- 2H-lead(II) iodide, -3% biaxial strain parallel to (0001): PBE0 calculated electronic band gap 3.60 eV; vs experimental value: unstrained PbI2 (hexagonal, P-3m1): band gap = 2.3 eV (300 K, direct)
- Sc₂O₃ (scandia) (P-3m1, no. 164): HSE06 calculated electronic band gap 5.18 eV; vs experimental value: Sc2O3 (Ia-3): band gap = 5.7 eV
- GaAl₂P₃ (I-4m2, no. 119), +2% biaxial strain in (100), no Poisson relaxation: LDA calculated electronic band gap 1.40 eV
- In2GaAs3 (I-4m2), +2.4% biaxial strain in the (001) plane, other dimensions held: PBE+D4 calculated electronic band gap 0.00 eV
- m-hafnia, at p = 9 GPa: GW (G0W0@PBE) calculated electronic band gap 6.06 eV; vs experimental value: HfO2 (monoclinic, P21/c) at ambient pressure: band gap = 5.8 eV
- NbWReS6, sheet, -0.5% uniaxial strain in its plane, at right angles to a shortest lattice vector: HSE06@PBE (remark: doubtful: the step to a band edge, which was taken from another method's bands, may not hold here) calculated electronic band gap 1.88 eV
- NaGaSe₂, sheet, fixed InGaSe₂ cell: PBEsol calculated electronic band gap 0.00 eV
- GeSi₂N₄ (P2₁/m, no. 11), +1.5% [010]/[100] shear strain: PBE0@PBE calculated electronic band gap 5.73 eV
- LaY (R3m): PBEsol calculated electronic band gap 0.00 eV; vs experimental value: LaY (phase not stated): band gap = 0 eV (a metal, no gap)
- In2SeS (Pm): rev-vdW-DF2 calculated electronic band gap 0.46 eV
- Sr₂FeO₃F (P4/nmm, no. 129), +1% biaxial strain in (001), no Poisson relaxation: PBE calculated electronic band gap 0.00 eV
- w-BN (P63mc), at 2 GPa: B3LYP calculated electronic band gap 7.29 eV; vs experimental value: BN (h-BN, P63/mmc) at ambient pressure: band gap = 6.1 eV
- NaCu3O2 (R-3m): PBEsol calculated electronic band gap 1.28 eV
- Co₃In₂Te₂ (R-3m, no. 166), magnetic ordering: ferromagnetic: PBEsol calculated electronic band gap 0.00 eV
- Ta2O5 (Cmmm), +4.5% biaxial strain in the (001) plane, other dimensions held: RPBE calculated electronic band gap 1.96 eV; vs experimental value: unstrained Ta2O5 (phase not stated): band gap = 4.2 eV (300 K)
- eta-diiron carbide, antiferromagnetic order between adjacent (001) planes: MS2 calculated electronic band gap 0.00 eV
- kotoite-type Mg₃B₂O₆, +1.5% biaxial strain parallel to (010): GLLB-SC calculated electronic band gap 9.07 eV
- Ag₂PbGeSe₄ (I-4, no. 82): HSE06@PBE calculated electronic band gap 1.10 eV
- MoRe₃ (P-6m2, no. 187): LDA calculated electronic band gap 0.00 eV
- merenskyite (palladium ditelluride), -1% biaxial strain parallel to (0001): LDA calculated electronic band gap 0.00 eV; vs experimental value: unstrained PdTe2 (P-3m1): band gap = 0 eV (a metal, no gap)
- MnS (manganese(II) sulfide) (P6₃/mmc, no. 194), at p = 2 GPa: r²SCAN calculated electronic band gap 0.00 eV
- LaOBiS2, sheet: HSE06@PBE calculated electronic band gap 1.31 eV
- SnAl₂HfO₆ (P4/mmm, no. 123), at p = 2 GPa: HSE06@PBE calculated electronic band gap 2.78 eV
- TaP (tantalum phosphide) (P-6m2, no. 187), -2.25% biaxial strain in (11-20), no Poisson relaxation: LDA (VWN) calculated electronic band gap 0.00 eV; vs experimental value: unstrained TaP (I41md): band gap = 0 eV (metallic, no gap)
- cubic BaTiO3 (Pm-3m): HSE06 calculated electronic band gap 3.03 eV; vs experimental value: band gap = 3.41 eV (thermal gap from high-temperature equilibrium conductivity (above 600 C), conductivity minimum vs PO2)
- FePt2Au (P4/mmm): PBEsol (remark: not the ground state) calculated electronic band gap 0.00 eV
- RuNiSi₂ (P4/mmm, no. 123), at p = 6 GPa: PW91 calculated electronic band gap 0.00 eV
- Ge₂SSe, sheet, biaxial in-plane strain ε = -1.2%: HSE06@PBE calculated electronic band gap 1.58 eV
- In3Al3N5P (P3m1): HSE06 calculated electronic band gap 0.00 eV
- LiScTe₂ (R-3m, no. 166): r²SCAN calculated electronic band gap 0.70 eV
- Te (tellurium) (C2/m, no. 12), at p = 4 GPa: HSE06 calculated electronic band gap 0.00 eV; vs experimental value: Te (P3121) at ambient pressure: band gap = 0.33 eV (298 K)
- YSc₂N₃ (I4/mmm, no. 139), +2.4% biaxial strain in (001), no Poisson relaxation: LDA calculated electronic band gap 0.00 eV